Simulation summary

r2SCAN+U predicts that tetragonal Ca3Mg2V3O12 (space group I41/acd, #142) has a volume of 12.0 Å³ per atom.
r2SCAN meta-GGA predicts that monoclinic cupric bisulfate (space group P21/c, #14) has a volume of 11.5 Å³ per atom.
r2SCAN meta-GGA gives trigonal cupric phosphate (space group P-3m1, #164) a volume of 13.5 Å³ per atom. In experiments on Cu3(PO4)2 (P-1), the volume is 10.82 Å³/atom (diffraction).
r2SCAN+rVV10 gives triclinic Ba2Cr4GeSe10 (space group P-1, #2) a volume of 24.2 Å³ per atom.
r2SCAN+U gives monoclinic SrCoWO6 (space group C2, #5) a volume of 13.2 Å³ per atom.
r2SCAN meta-GGA predicts that rhombohedral Cu3Cr8SnS16 (space group R3m, #160) has a volume of 17.8 Å³ per atom.
r2SCAN meta-GGA predicts that monoclinic LaAg3Ga3 (space group P21/m, #11) has a volume of 19.9 Å³ per atom.
r2SCAN meta-GGA gives monoclinic strontium hafnium sulfide (space group C2/m, #12) a volume of 24.4 Å³ per atom.
r2SCAN meta-GGA predicts that tetragonal YPd2Ga2 (space group I4/mmm, #139) has a volume of 18.2 Å³ per atom.
r2SCAN meta-GGA predicts that cubic Cr3Rh2N (space group P4132, #213) has a volume of 12.2 Å³ per atom.
r2SCAN meta-GGA predicts that orthorhombic RhCuZn4 (space group Cmcm, #63) has a volume of 13.2 Å³ per atom.
r2SCAN+rVV10 gives Rb3K2SrBr6 (space group C2/m) a volume of 39.0 Å³ per atom.
r2SCAN meta-GGA predicts that Nb8W (space group I4/mmm) has a volume of 17.8 Å³ per atom.
r2SCAN meta-GGA gives tetragonal Au2Al2Bi (space group I4/mmm, #139) a volume of 20.1 Å³ per atom.
r2SCAN+rVV10 gives monoclinic AgSbTe (space group C2/m, #12) a volume of 27.9 Å³ per atom.
r2SCAN meta-GGA gives rhombohedral CaRh4O8 (space group R-3m, #166) a volume of 13.2 Å³ per atom.
r2SCAN+U gives triclinic KMn(PO4)2 (space group P-1, #2) a volume of 12.5 Å³ per atom.
r2SCAN meta-GGA predicts that cubic Ti4Sb3 (space group I-43d, #220) has a volume of 19.6 Å³ per atom.
r2SCAN meta-GGA gives Ta3V8Pt (space group R3m) a volume of 14.6 Å³ per atom.
r2SCAN+rVV10 predicts that rhombohedral tristrontium dibismuthide (space group R-3, #148) has a volume of 39.7 Å³ per atom.
r2SCAN+rVV10 predicts that CsRb2ScI6 (space group R3) has a volume of 49.1 Å³ per atom.
r2SCAN meta-GGA predicts that tetragonal BaRhPtIn2 (space group P4/nmm, #129) has a volume of 24.0 Å³ per atom.
r2SCAN meta-GGA predicts that full-Heusler Ru2TiAl has a volume of 13.9 Å³ per atom.
r2SCAN meta-GGA predicts that hexagonal V2WB6 (space group P6/mmm, #191) has a volume of 8.1 Å³ per atom.